monoclinic ordered Ge₀.₅Si₀.₅O₂ (C2, monoclinic), uniaxially strained by +0.75% along [100] | PBE | electron effective mass: 0.60 electron masses
rhombohedral Mg₂AsI (R3m, rhombohedral) | GW (G₀W₀@PBE) | calculated smallest direct gap: 1.728 eV
cubic ReRhPdSn (F4̄3m, cubic), external pressure of 15 GPa | WC | density of states within about 0.2 eV of the Fermi level: 1.067 states/eV per atom | mean Fermi velocity: 2.597 10⁵ m/s
ReO3 (P6322), -3% biaxial strain in the (0001) plane | PBE | lowest optical phonon at the zone centre (negative if imaginary): 195.1 cm⁻¹
tetragonal Fe₅Co₂PdNi₂ (P4/mmm, tetragonal), external pressure of 6 GPa | PBE | density of states within about 0.2 eV of the Fermi level: 1.122 states/eV per atom | spin polarisation near the Fermi level: -73.54 % | largest spin moment on one atom: 2.845 μB
orthorhombic PdNi (Pmmn, orthorhombic), spin polarization neglected | r²SCAN (remark: doubtful: it includes the strain energy of another functional's geometry) | energy relative to the ferromagnetic start: 188.8 meV per Ni atom
hexagonal NiPt (P6̄m2, hexagonal) | LDA (remark: doubtful) | mean Fermi velocity: 2.340 10⁵ m/s
cubic cadmium gallium sulfide (Fd3̄m, cubic) | PET-OMat-S (machine-learned potential) | bulk modulus: 70 GPa
tetragonal ordered Zr₀.₅Ti₀.₅O₂ (P4̄m2, tetragonal) | TPSS | calculated band gap: 2.41 eV; vs measured: Zr0.5Ti0.5O2 (alloy, Pbcn): band gap 3.65 eV (diffuse reflectance at room temperature)
orthorhombic VW₂ (Fmmm, orthorhombic), -0.8% (001) biaxial strain | r²SCAN | calculated band gap: 0.00 eV
GeSi3 (P3m1), +2% biaxial strain in the (10-10) plane | r²SCAN | volume: 21.5 Å³ per atom
LaMg2Al3 (P6/mmm) | PBEsol | bulk modulus: 60 GPa
rhombohedral ordered Mg₀.₅Cd₀.₅S (R3̄m, rhombohedral), external pressure of 12 GPa | PBE (remark: without LO-TO splitting) | highest zone-center phonon: 322 cm⁻¹
monoclinic LuAlTa₂O₈ (P2, monoclinic) | PBEsol | hole mass (harmonic mean over directions): 1.855 m_e
Zn3HgSTe3 (P3m1) | Stillinger-Weber (force field) | shear modulus (Hill average): 22.00 GPa | Young's modulus (Hill average): 59.18 GPa | elastic constant C11: 94.97 GPa | elastic constant C12: 52.03 GPa | elastic constant C13: 45.00 GPa | elastic constant C33: 97.52 GPa
orthorhombic Li₂VSe₂ (I222, orthorhombic) | PBE | density of states within about 0.4 eV of the Fermi level: 0.410 states/eV per atom | spin polarisation near the Fermi level: 50.13 % | largest spin moment on one atom: 1.915 μB